Simulation summary

HSE06 run on FeLa2LiO6 (space group R-3, rhombohedral), S replacing O (S_O), 8.33% S doping (remark: not the ground state) finished: calculated widest gap near the Fermi level = 1.500 eV, calculated gap between filled and empty levels = 1.500 eV, net spin moment of the cell = 6 μB, largest spin moment on one atom = 2.844 μB
GGA-PBEsol run on α-calcium fluoride, Mn replacing Ca (Mn_Ca), substitution level 1/8 finished: calculated widest gap near the Fermi level = 3.526 eV, calculated gap between filled and empty levels = 3.526 eV; vs experiment: undoped CaF2 (Fm-3m): band gap 12.1 eV
r2SCAN+D3(BJ)-ATM run on Ba2NCl (space group R-3m), O substituting for Cl, 25% O finished: calculated widest gap near the Fermi level = 0.814 eV, calculated gap between filled and empty levels = 0.448 eV
HSE06 run on GaIn3P4 (space group R3m, rhombohedral) finished: calculated widest gap near the Fermi level = 1.358 eV, calculated gap between filled and empty levels = 1.358 eV; vs experiment: In0.75Ga0.25P (P63mc): band gap 1.6 eV (nanostructure, 10 K, photoluminescence assigned to band-to-band emission)
HSE06@PBE run on CdPbSe2 (space group P63mc, hexagonal), Sn replacing Pb (Sn_Pb), substitution level 1/8 finished: calculated widest gap near the Fermi level = 1.526 eV, calculated gap between filled and empty levels = 1.526 eV
sX-LDA run on MgSeTeZn (space group R3m, rhombohedral), Sb replacing Se (Sb_Se), substitution level 1/7 finished: calculated widest gap near the Fermi level = 1.409 eV, calculated gap between filled and empty levels = 0.527 eV, net spin moment of the cell = 1 μB, largest spin moment on one atom = 0.447 μB
LDA run on Ga3AlP4 (space group P3m1) finished: calculated widest gap near the Fermi level = 1.263 eV, calculated gap between filled and empty levels = 1.263 eV
DD-r2SCANH run on CsH2O2P (space group Pnma, orthorhombic), Si replacing P (Si_P), substitution level 1/8 finished: calculated widest gap near the Fermi level = 4.719 eV, calculated gap between filled and empty levels = 3.838 eV, net spin moment of the cell = 1 μB, largest spin moment on one atom = 0.282 μB
PBE0-1/3 run on Ga2Te3 (space group Cm) (remark: doubtful) finished: calculated widest gap near the Fermi level = 2.241 eV, calculated gap between filled and empty levels = 2.241 eV; vs experiment: Ga2Te3 (sphalerite, F-43m): band gap 1.35 eV (298 K)
sX-LDA run on delafossite silver indium oxide (space group R-3m, rhombohedral) finished: calculated widest gap near the Fermi level = 1.570 eV, calculated gap between filled and empty levels = 1.570 eV; vs experiment: band gap 1.9 eV (α, delafossite)
LDA run on bridgmanite (MgSiO3) (space group Pnma), Ta substituting for Mg, 1 in 8 (remark: doubtful: the moment doesn't fit the electron count, so bands are partly filled on this k-mesh) finished: calculated widest gap near the Fermi level = 5.202 eV, calculated gap between filled and empty levels = 0.000 eV; vs experiment: undoped MgSiO3 (enstatite, Pbca): band gap 8.8 eV (300 K, normal-incidence specular reflectance)
DD-PBE0 run on CdF6MgRb2 (space group Fm-3m, cubic), Cu replacing Cd (Cu_Cd), substitution level 1/4 finished: calculated widest gap near the Fermi level = 9.802 eV, calculated gap between filled and empty levels = 9.802 eV, net spin moment of the cell = 1 μB, largest spin moment on one atom = 0.908 μB
LDA run on Al7As3P2Sb2 (space group R3m, rhombohedral) finished: calculated widest gap near the Fermi level = 0.384 eV, calculated gap between filled and empty levels = 0.384 eV
optB88-vdW run on HfS2Se2Zr (space group P21/m, monoclinic), neutral vacant Hf site (Va_Hf), 24-atom supercell finished: calculated widest gap near the Fermi level = 0.789 eV, calculated gap between filled and empty levels = 0.789 eV
GGA-PBEsol run on C2LiLuO6 (space group R-3, rhombohedral), Ba replacing Lu (Ba_Lu), substitution level 1/4 finished: calculated widest gap near the Fermi level = 4.652 eV, calculated gap between filled and empty levels = 0.000 eV
DD-PBE0 run on beta-gallium selenide, W replacing Ga (W_Ga), substitution level 1/16 (remark: doubtful) finished: calculated widest gap near the Fermi level = 0.234 eV, calculated gap between filled and empty levels = 0.000 eV, net spin moment of the cell = 0.500 μB, largest spin moment on one atom = 0.375 μB; vs experiment: undoped GaSe (P63/mmc): band gap 2.01 eV (295 K, photoluminescence peak)